First-principles data

| crystal | symmetry | case | measured | functional | remark | atomic volume [A^3/atom] |
|---|---|---|---|---|---|---|
| Ni3Fe8Mn | Pmmm, orthorhombic | pressure: 5 GPa | - | r2SCAN | - | 11.4 |
| NaSbSe2 | R-3m | - | - | HSE06 | - | 25.7 |
| Zr2MnRh | P4/mmm | P4/mmm order with 67% unlike pairs | - | MACE-MPA-0 (machine-learned potential) | - | 17.2 |
| Cu2VTe3Se | Cm | - | - | rev-vdW-DF2 | - | 26.3 |
| Te2O2SeS | Pm, monoclinic | -2% biaxial strain parallel to (001) | - | HSE06+D3 | - | 20.1 |
| V5Nb | Cmmm, orthorhombic | -0.5% biaxial strain parallel to (001) | - | r2SCAN | - | 14.0 |
| Ga2PbZnBa | Imm2, orthorhombic | - | - | LDA | - | 23.6 |
| In4Au4PdNi3Pt4 | I4mm, tetragonal | - | - | HSE06 | - | 16.0 |
| K7AgO4 | Imm2 | - | - | MACE-MPA-0 (machine-learned potential) | - | 25.0 |
| Cd2SrBr6 | C2/m, monoclinic | - | - | LDA | - | 30.8 |
| Cu5Mg5SrBa | Pmmm, orthorhombic | - | - | r2SCAN | - | 21.4 |
| MoW3O12 | Pmmm, orthorhombic | -0.8% biaxial strain parallel to (010) | - | PET-MAD-S 1.6 (machine-learned potential) | - | 13.5 |
| α-zinc pyrovanadate | C2/c, monoclinic | - | Zn2V2O7 (C2/m): volume 12.71 Å³/atom (diffraction) | HSE06 | - | 13.5 |
| MnNi6Zn | P-6m2 | - | - | PBEsol | - | 10.9 |
| Sn2SBr2 | R-3m, rhombohedral | - | - | r²SCAN+rVV10 | - | 29.7 |
| Ru5Nb4Ta | P2/m, monoclinic | pressure: 2.5 GPa | - | PBEsol | - | 15.3 |
| C6H4F4Br2P2 | P-1 | - | - | PET-MAD-S 1.6+D3(BJ) (machine-learned potential) | - | 15.8 |
| fergusonite LuNbO4 | C2/c | +2% uniaxial strain along [010] | - | r2SCAN | - | 12.0 |
| Zr3WS4Se2Te2 | P3m1, trigonal | - | - | rev-vdW-DF2 | - | 23.2 |
| Au3Sc5 | P4/mmm, tetragonal | - | - | MACE-MPA-0 (machine-learned potential) | - | 21.1 |
| CdRbSbCl6 | P312, trigonal | +2.4% biaxial strain parallel to (0001) | - | r2SCAN | - | 33.0 |
| Li3Sn | Fm-3m | - | - | LDA | - | 16.5 |
| C20H20F6O4PS12 | P-1, triclinic | - | volume 12.20 Å³/atom (293 K, diffraction) | rVV10 | - | 11.7 |
| Zr2OF5 | I4/mmm, tetragonal | - | - | BEEF-vdW | - | 18.6 |
| Rh5Ge | C2/m | -1.5% biaxial strain in the (001) plane | - | MACE-MPA-0 (machine-learned potential) | - | 13.8 |
| BiAu6Ag2Sb | C2, monoclinic | - | - | HISS | - | 19.4 |
| ZnLiSeH | R-3m, rhombohedral | - | - | PBEsol+D3(BJ) | - | 14.7 |
| FeBa2F6 | I4/mmm, tetragonal | opposite spins on successive (001) layers | - | r2SCAN | - | 15.2 |
| Pt5Ni3Si4 | I-42m, tetragonal | 75% unlike-species pairs, I-42m ordering | - | LDA | - | 13.9 |
| MnPt2PdCo2 | P4mm | - | - | PBEsol | - | 13.0 |
| Al3ScS4F4 | P3m1, trigonal | - | - | LDA | doubtful: it relaxed to a cell whose proportions differ from the given one's by over 8% | 18.6 |
| Al5Ru6Ta | Cmmm, orthorhombic | - | - | PBEsol | - | 13.6 |